Calculated properties

When monoclinic Pt5Te4 (#14) is calculated with DFT-r2SCAN, the volume per atom is 21.9 Å³ per atom.
We ran DFT-r2SCAN on tetragonal IrPt3 (#129) and found that its volume per atom is 15.0 Å³ per atom.
We ran r²SCAN+rVV10 on cubic Cs2HgSiCl6 (#225) and found that its volume per atom is 30.5 Å³ per atom.
We ran r²SCAN+U on orthorhombic Mg14NiCoO16 (#47) and found that its volume per atom is 9.3 Å³ per atom.
We ran DFT-r2SCAN on BaMg2Ga4Al (R-3m) and found that its volume per atom is 22.6 Å³ per atom.
We ran DFT-r2SCAN on monoclinic LaPd8In2 (#12) and found that its volume per atom is 17.2 Å³ per atom.
When rhombohedral Rb2Sr(TeO3)2 (#166) is calculated with DFT-r2SCAN, the volume per atom is 20.6 Å³ per atom.
When tetragonal SrPt2ZnAl (#119) is calculated with DFT-r2SCAN, the volume per atom is 19.7 Å³ per atom.
We ran DFT-r2SCAN on orthorhombic BaHAsO4·H2O (#61) and found that its volume per atom is 12.5 Å³ per atom. As measured, it has a volume of 12.45 Å³/atom (diffraction).
We ran DFT-r2SCAN on Ni2Pd3Cu3 (Immm) and found that its volume per atom is 12.7 Å³ per atom.
We ran DFT-r2SCAN on tetragonal FeCo5 (#123) and found that its volume per atom is 11.0 Å³ per atom.
When cubic Mg3Mn2Ga (#227) is calculated with DFT-r2SCAN, the volume per atom is 18.5 Å³ per atom.
When triclinic BaSrGdNbO6 (#2) is calculated with DFT-r2SCAN, the volume per atom is 14.9 Å³ per atom.
We ran r²SCAN+U on monoclinic FeIn3Ti2O10 (#4) and found that its volume per atom is 11.4 Å³ per atom.
We ran DFT-r2SCAN on monoclinic Mg13Ir (#12) and found that its volume per atom is 21.0 Å³ per atom.
When rhombohedral RbNaSn2Br6 (#146) is calculated with r²SCAN+rVV10, the volume per atom is 35.4 Å³ per atom.
When cubic ScIr7 (#225) is calculated with DFT-r2SCAN, the volume per atom is 14.5 Å³ per atom.
When monoclinic Rb3La2YO6 (#12) is calculated with DFT-r2SCAN, the volume per atom is 18.9 Å³ per atom.
When cubic Ti3PSe3 (#214) is calculated with DFT-r2SCAN, the volume per atom is 18.9 Å³ per atom.
When orthorhombic Ba4PdTaO8 (#65) is calculated with DFT-r2SCAN, the volume per atom is 16.1 Å³ per atom.
We ran DFT-r2SCAN on orthorhombic Sr2NiHfS5 (#36) and found that its volume per atom is 22.5 Å³ per atom.
We ran r²SCAN+rVV10 on monoclinic Pb2Pt3O8 (#12) and found that its volume per atom is 14.4 Å³ per atom.
We ran DFT-r2SCAN on cubic Cu6TiGeS8 (#216) and found that its volume per atom is 18.2 Å³ per atom.
When tetragonal UFeAs2 (#129) is calculated with DFT-r2SCAN, the volume per atom is 18.8 Å³ per atom.